crystal, symmetry, system, theory, remark, result, observed
InB5As6, Cm, -, PW91, -, theoretical direct band gap 1.037 eV, -
Ge2Bi2Te5, Cm, -2.4% (001) biaxial strain, GW (G0W0 from PBE), "doubtful: the k-points may have missed a band edge, or a crossing of bands", theoretical direct band gap 0.433 eV, -
ZrTiO2S2, Cmmm, -, MACE-MPA-0 (machine-learned potential), -, cell volume per atom 16.0 Å³/atom, -
IrCo, R-3m, -, r2SCAN meta-GGA, -, theoretical bandgap energy 0.00 eV, -
InSn, Cmme, external pressure of 0.5 GPa, DFT (PBE), -, cell volume per atom 27.6 Å³/atom, -
TaNbSb2O10, Pm, +2.4% (001) biaxial strain, DFT (PBEsol), -, effective mass of electrons 0.38 mₑ, -
Zn2STe, P3m1, -, GW (G0W0 from PBE), -, theoretical direct band gap 1.143 eV, -
argutite (germanium dioxide), -, "ε_[001] = -3%, uniaxial", PBE+D3(BJ), -, theoretical direct band gap 1.511 eV, "unstrained GeO2 (rutile, P42/mnm): band gap 4.68 eV (10 K, optical absorption)"